Crystal	Space group	Case	Functional	Remark	Result	expt.
Ti2InAl	P4/mmm	-	PET-OMat-S (machine-learned potential)	-	atomic volume 17.7 A^3/atom	-
TiCu3In2	P4/mmm, no. 123	-	PBEsol	-	net magnetization 0.11 μB/atom	-
La2ZnSn	Pmm2, no. 25	-	SOGGA	doubtful: it relaxed to a cell whose proportions differ from the given one's by over 8%	heat of formation -0.55 eV atom⁻¹	-
Th2NPO	P3m1, no. 156	-	HSE06	-	calculated energy band gap 1.99 eV	-
Zr2Ta2SiGe	Imma, no. 74	-	HSE06	without LO-TO splitting	highest phonon wavenumber at q = 0 (without LO–TO splitting) 352 1/cm	-
La2Ag3NiAl2	P3m1, no. 156	-	WC	-	near-Fermi-level density of states (DOS, window half-width ≈ 0.2 eV) 0.772 states/eV per atom	-
Cd5HgS4Te2	P3m1, no. 156	-	HSE06	-	atomic volume 28.7 A^3/atom	-
MgLuAlO4	Imma, no. 74	-	PBEsol	without LO-TO splitting	highest phonon wavenumber at q = 0 (without LO–TO splitting) 656 1/cm	-
ordered Cd0.8Zn0.2O	I4, no. 79	-	MACE-MPA-0 (machine-learned potential)	-	atomic volume 12.9 A^3/atom	-
Co2FeAl	Fm-3m	-	PBEsol	-	near-Fermi-level density of states (DOS, window half-width ≈ 0.2 eV) 0.280 states/eV per atom; mean Fermi velocity ⟨vF⟩ 6.004 10⁵ m/s; spin polarization near EF 54.74 %; largest atomic spin magnetic moment 2.729 Bohr magnetons	CoFe0.5Al0.5 (Pm-3m): ordered moment 2.68 μB (film, 10 nm, for Fe, 300 K, XMCD sum rules)
LuO2	P-1	on the lattice of YO2	MS-B86bl	-	near-Fermi-level density of states (DOS, window half-width ≈ 0.2 eV) 0.451 states/eV per atom	-
LiLa2CuO2S2	P-4m2, no. 115	ε_biax = -0.8% in the (100) plane	evGW0@r2SCAN	-	calculated lowest direct band-gap energy E_dir 3.575 eV	-
chromium diantimonide (CrSb2)	I4/mcm, no. 140	-	PBEsol+SOC	-	net magnetization 0.82 μB/atom	saturation moment per atom 0.4 μB (saturation moment)
RhAsSe	Pmn21, no. 31	-	MACE-MPA-0+D3(BJ) (machine-learned potential)	-	highest zone-center phonon frequency of the computed cell 263.9 1/cm	-
10H-carborundum	P3m1, no. 156	at 8 GPa	HSE06	-	calculated lowest direct band-gap energy E_dir 4.167 eV	SiC (cubic, F-43m) at ambient pressure: smallest direct gap 6.0 eV (300 K)
NbAu6Ga	P4/mmm	-	PBEsol	-	heat of formation 0.02 eV atom⁻¹	-
Mg2Al2S3Te2	P-3m1	-	vdW-DF-cx	-	atomic volume 23.8 A^3/atom	-
YScCuAg	P4mm, no. 99	constrained to the YScAuAg lattice	LDA	-	near-Fermi-level density of states (DOS, window half-width ≈ 0.2 eV) 0.759 states/eV per atom; mean Fermi velocity ⟨vF⟩ 3.843 10⁵ m/s	-
Ba4SiGeO4Se4	Pm, no. 6	-	r2SCAN	-	atomic volume 23.6 A^3/atom	-
KMgBiCl6	P312, no. 149	-	LMBJ	doubtful	electron effective mass 2.67 m_e	-
Ge3Si2C3	Fmm2, no. 42	-	MACE-MPA-0 (machine-learned potential)	without LO-TO splitting	highest phonon wavenumber at q = 0 (without LO–TO splitting) 595 1/cm	-
Y2PdCdAl4	Amm2	-	PBEsol	-	near-Fermi-level density of states (DOS, window half-width ≈ 0.2 eV) 0.385 states/eV per atom; isotropic shear modulus μ (Hill approximation) 53.90 GPa; polycrystalline Young's modulus (Hill) 135.1 GPa; ν_VRH 0.253; isotropic aggregate VP 5.480 km/s; polycrystalline shear wave velocity 3.152 km/s	-
In2Ga2As3Sb	P3m1, no. 156	+1.6% uniaxial deformation along [1-100], cell otherwise fixed	PET-OMAD-S (machine-learned potential)	without LO-TO splitting	highest phonon wavenumber at q = 0 (without LO–TO splitting) 237 1/cm	-
2H graphite (carbon)	-	+1% axial strain in the [1-100] direction	vdW-DF3-opt1	-	lowest zone-center optical phonon frequency (negative if imaginary) 48.03 1/cm	-
NaTaO2	P63/mmc, no. 194	-	LDA	-	atomic volume 10.5 A^3/atom	-
Hf5S	C2/m, no. 12	-	HSE06	-	atomic volume 21.3 A^3/atom	-
AgHg2InS4	I-42m, no. 121	-	r2SCANh	-	calculated energy band gap 0.84 eV	-
Sc2S2Se	Immm, no. 71	+1% axial strain in the [001] direction	M06	-	calculated lowest direct band-gap energy E_dir 3.256 eV	-
Ge7C	Cm, no. 8	-	GFN1-xTB (tight binding)	-	near-Fermi-level density of states (DOS, window half-width ≈ 0.2 eV) 0.071 states/eV per atom	-
calcium monotelluride (CaTe)	F-43m, no. 216	-	RS-DDH	-	calculated lowest direct band-gap energy E_dir 4.549 eV	-
beta-plumbous oxide	Pbcm, no. 57	ε_biax = +0.5% in the (100) plane	LDA	-	atomic volume 18.3 A^3/atom	unstrained PbO (Pbcm): volume 19.08 Å³/atom (diffraction)
BaAuGe3	I4mm	-	SevenNet-l3i5 (machine-learned potential)	-	elastic constant C44 16.12 GPa; highest zone-center phonon frequency of the computed cell 167.0 1/cm; ν_VRH 0.392; isotropic aggregate VP 3.134 km/s; polycrystalline shear wave velocity 1.323 km/s; θD^el 155.1 K	-